LDA run on orthorhombic O4PbTi (space group Cmmm, #65), +2.4% biaxial strain in the (001) plane finished: directionally averaged hole effective mass (harmonic mean) = 1.821 m0, total energy per atom referenced to zero strain = 11.58 meV per atom, average in-plane normal stress (+ tensile, − compressive) = 6.642 GPa
PBEsol run on cubic Co2SiO4 (cobalt orthosilicate) (space group Fd-3m, #227), +0.8% biaxial strain in the (110) plane finished: crystallographic density D_x = 5.281 g/cc, mean nearest-neighbour (NN) spacing = 1.775 angstrom, shortest center-to-vertex distance in the Co coordination polyhedron = 2.067 angstrom, largest Co–ligand distance in the first coordination shell = 2.090 angstrom, ε_⊥ (normal to the (110) plane) = -0.798 % [observed: unstrained Co2SiO4 (spinel, Fd-3m): density = 5.17 g/cm³]
PET-OMAD-S (machine-learned potential) run on AuCuSn2 (space group P-3m1) finished: VRH shear modulus G = 28.21 GPa, polycrystalline Young's modulus (Hill) = 76.21 GPa, elastic stiffness coefficient c11 = 110.9 GPa, elastic stiffness coefficient c12 = 72.54 GPa, elastic stiffness coefficient c13 = 62.50 GPa, elastic stiffness coefficient c33 = 151.9 GPa
PBE run on tetragonal O6SnSr2Ti (space group P4/mmm, #123) finished: formation enthalpy = -2.6 eV/atom
revPBE run on rhombohedral ordered Si0.5Ge0.5 (space group R-3m, #166), +0.5% uniaxial strain along [0001] finished: calculated E_gap = 0.4 eV [observed: Si0.5Ge0.5 (alloy, amorphous): optical gap = 1.45 eV (film, hydrogenated a-Si,Ge:H, about 50 at.% Ge, glow discharge, Tauc plot)]
PBEsol run on rhombohedral ordered AlP0.25As0.75 (space group R3m, #160) finished: ε(0) = 11
PET-OMAD-S (machine-learned potential) run on tetragonal gamma-lithium aluminate, +0.5% biaxial strain in the (001) plane finished: V/N = 11 Å³ per atom [observed: unstrained LiAlO2 (P41212): volume = 10.52 Å³/atom (diffraction)]
PBEsol run on monoclinic O4TiV (space group P21/m, #11), -3% uniaxial strain along [010] finished: largest O–ligand distance in the first coordination shell = 2.007 angstrom, mean transverse normal strain = 0.553 %
LDA run on hexagonal Si3N4 (silicon nitride) (space group P63/m, #176), at 15 GPa, started as P63 finished: H − H(P63/m) = 0.000 meV per atom
MACE-MPA-0+D3(BJ) (machine-learned potential) run on trigonal LuO3Y (space group P3m1, #156) finished: formation enthalpy = -3.8 eV/atom
PET-OMat-S (machine-learned potential) run on monoclinic MnS2Zn (space group Cm, #8), +1% biaxial strain in the (010) plane finished: total energy per atom referenced to zero strain = 1.470 meV per atom, average in-plane normal stress (+ tensile, − compressive) = 1.090 GPa
r²SCAN run on tetragonal AsBiGa2 (space group P-4m2, #115), on the lattice of In2AsBi finished: mean nearest-neighbour (NN) spacing = 2.935 angstrom, average nearest-neighbor distance at the 8-coordinate Ga site = 3.194 angstrom